ordered MgS₀.₅Te₀.₅ (P3m1, No. 156) by r2SCAN0 => calculated minimum direct band gap 3.400 eV
ordered Si₁.₅Ge₀.₅C (Cc, No. 9), biaxial ε∥ = +2.4%, (001) plane by LDA => calculated minimum direct band gap 0.235 eV
SiO₂ (Ima2, No. 46), uniaxial strain ∥ [100]: +1.5%, transverse dimensions constant by HSE06@PBE => calculated minimum direct band gap 7.646 eV; vs experiment: unstrained SiO2 (P42/mnm): optical gap = 8.75 eV (single crystal, 290 K, optical absorption threshold)
ZrPtS₄ (P2/m, No. 10) by GW (G0W0 from PBE) => calculated minimum direct band gap 1.395 eV
GeSi₅C₆ (P31m, No. 157), biaxial ε∥ = +1%, (10-10) plane by GW (G0W0 from PBE) => calculated minimum direct band gap 3.088 eV
CsLiTaNbO₆ (R3m, No. 160) by HSE06 => calculated minimum direct band gap 4.176 eV
TaNbO5 (P2/m) by HSE06@PBE => calculated minimum direct band gap 4.527 eV
RuIn3 (P42/mnm), -3% uniaxial strain along [110] by PBE (remark: doubtful: the gap is so narrow that the bands may be crossed or inverted) => calculated minimum direct band gap 0.391 eV